DFT results

InAl₃N₃Sb (Pm)
functional: r2SCAN meta-GGA
mean density of states in a window of roughly ±0.2 eV centred on E_F: 0.142 states/eV per atom

Co₂CuAl₅ (Pm)
functional: r2SCAN meta-GGA
enthalpy of formation: -0.22 eV per atom

chalcopyrite-ordered In₀.₅Ga₀.₅As
functional: PET-MAD-S 1.6 (machine-learned potential)
V/N: 25.5 A^3/atom

hexagonal LiO (P6₃/mmc), -1.5% uniaxial strain along [11-20]
functional: DD-RSH-CAM
calculated energy gap: 6.95 eV
expt.: unstrained LiO (P63/mmc): optical gap 3.0 eV (powder, 295 K, UV/Vis diffuse reflectance)